| Crystal | Space group | Method | Remark | Theoretical band gap [eV] | lab value |
|---|---|---|---|---|---|
| LuBiS3 | Pnma | r²SCANh | - | 2.8 | - |
| rhombohedral Ca4SnTe5 | R-3m | HSE06 | - | 1.9 | - |
| KCa3GaAl2Ge3O14 | Cm | r²SCAN+rVV10 | - | 4.1 | - |
| tetragonal AgAl3As2Se2 | P-4m2 | evGW0 | - | 2.6 | - |
| orthorhombic CaV4O11 | Cmcm | HSE06 | - | 3.8 | - |
| rhombohedral Al3CrS6 | R3 | HSE06 | - | 2.9 | - |
| wurtzite beryllium telluride | - | HSE06 | - | 2.9 | BeTe (zincblende, F-43m): band gap 2.7 eV |
| orthorhombic SnBrF | Pnma | r2SCAN | - | 3.3 | - |
| trigonal PtS2 (platinum disulphide) | P-3m1 | HSE06+D3 | - | 0.7 | band gap 0.95 eV (layer-type structure) |
| Cd5Te4S | R3m | HSE06 | - | 1.2 | - |
| monoclinic Sm2GeO5 | P21/c | HSE06 | 4f levels left out | 5.7 | - |
| rhombohedral Sr2Mg2CrH8 | R-3m | r²SCAN+rVV10 | - | 0.4 | - |
| monoclinic Sc(C2H3O3N2)(OH)F | Cc | HSE06 | - | 6.2 | - |
| rhombohedral Be10O7N2 | R3m | r2SCAN | - | 4.7 | - |
| cubic Ag7AsSe2S4 | P213 | HSE06 | - | 1.3 | - |
| BiSbAs2 | R3m | HSE06 | - | 0.0 | - |
| trigonal AlSiCN | P3m1 | HSE06 | - | 4.4 | - |
| orthorhombic LuPO4 (lutetium(III) phosphate) | Cmcm | r2SCAN | - | 6.5 | LuPO4 (I41/amd): band gap 8.27 eV (approximate value) |
| orthorhombic ThPo5 | Cmcm | r²SCAN+D4 | - | 0.0 | - |
| Bi2TeF4 | R-3m | HSE06 | - | 1.9 | - |
| tetragonal Li3MgNiO2F3 | P4/nmm | r2SCAN | - | 2.8 | - |
| tetragonal Zn3GeAs2Se2 | P-4m2 | HSE06 | - | 1.0 | - |
| triclinic Zr4O5N2 | P1 | HSE06 | - | 3.4 | - |
| In3AlP4 | I-42m | HSE06 | - | 2.0 | In3AlP4 (alloy, P63mc): band gap 2.05 eV (nanostructure, 300 K, cathodoluminescence) |
| tetragonal ScHf5C6 | P4/mmm | r2SCAN | - | 0.0 | - |
| Cd3Sb2O8 | I41/a | HSE06 | - | 2.3 | - |
| Pb3Sn2 | Cmcm | PBEsol | - | 0.0 | - |
| Lu7BiMo4O24 | P1 | r²SCAN+U | - | 2.3 | - |
| rhombohedral LaSmCu2O4 | R-3m | HSE06 | 4f levels left out | 3.8 | - |
| hexagonal Ca3SbBO3 | P63/mmc | HSE06 | - | 2.9 | - |
| monoclinic NaNbSiO5 | P21/c | HSE06 | - | 5.0 | - |
| ScGaO3 | Pbcn | r2SCAN | - | 4.4 | - |